{"compound": "Au5Sb", "space_group": "R32", "system": "(0001)-plane biaxial strain: +1.6%", "method": "LAK", "remark": "doubtful", "DOS near EF (about ±0.2 eV) [states/eV per atom]": 0.232}
{"compound": "arsenic triiodide", "space_group": "R-3", "method": "rev-vdW-DF2", "hole conductivity effective mass (directional harmonic mean) [m_e]": 0.952}
{"compound": "SiO2", "space_group": "I41/amd", "system": "-2.4% uniaxial strain along [100], other dimensions held", "method": "LDA (VWN)", "calculated Eg (direct) [eV]": 6.734, "observed": "unstrained SiO2 (P42/mnm): optical gap = 8.75 eV (single crystal, 290 K, optical absorption threshold)"}
{"compound": "WSSe", "space_group": "P-6m2", "method": "PBE+D3(BJ)", "density [g/cm3]": 8.780, "avg. NN distance rNN [Å]": 2.473, "unit-cell parameter a [Å]": 3.214, "lattice constant c [Å]": 12.46, "average distance from the W site to its 6 nearest neighbors [Å]": 2.473}
{"compound": "MoFe2B4", "space_group": "Immm", "system": "ε_[010] = -1%, uniaxial", "method": "DFT-PBEsol", "unit-cell parameter a [Å]": 2.976, "b-axis length [Å]": 3.038, "lattice constant c [Å]": 12.56, "density [g/cm3]": 7.339, "avg. NN distance rNN [Å]": 1.939, "shortest B nearest-neighbour distance [Å]": 1.787, "observed": "MoFe2B4 (Immm): a = 2.987, b = 3.097, c = 12.75 Å (single crystal, 293 K, single-crystal X-ray diffraction, on the paper's own axes)"}
{"compound": "Ga3V3N8", "space_group": "P-6", "system": "(0001)-plane biaxial strain: -1%", "method": "DFT-PBEsol", "remark": "doubtful: the gap is so narrow that the bands may be crossed or inverted", "calculated Eg (direct) [eV]": 0.636}
{"compound": "Ca2LaFeO6", "space_group": "R-3", "method": "PW91+U", "maximum site-projected spin moment [μB]": 2.938}
{"compound": "ordered Sn0.25Si0.25Ge0.5", "space_group": "P3m1", "system": "(0001)-plane biaxial strain: +0.75%", "method": "MS2", "average volume per atom [A^3/atom]": 25.0}
{"compound": "CuNbO3", "space_group": "R-3c", "system": "ε_[1-100] = -3.6%, uniaxial", "method": "PET-OMat-S (machine-learned potential)", "average volume per atom [A^3/atom]": 11.3, "observed": "unstrained CuNbO3 (C2/m): volume = 13.54 Å³/atom (diffraction)"}
{"compound": "CrB-type YbSi", "space_group": "Cmcm", "method": "optB88-vdW", "DOS near EF (about ±0.2 eV) [states/eV per atom]": 0.399, "mean carrier speed at the Fermi energy [10⁵ m/s]": 4.162}
{"compound": "Pb4ZnS4Se", "space_group": "Cm", "method": "DFT-PBE", "E_form [eV/atom]": -0.59}
{"compound": "GdYO2", "space_group": "R3m", "system": "(0001)-plane biaxial strain: -2%", "method": "DFT-PBE", "net spin moment [μ_B/atom]": 2.11}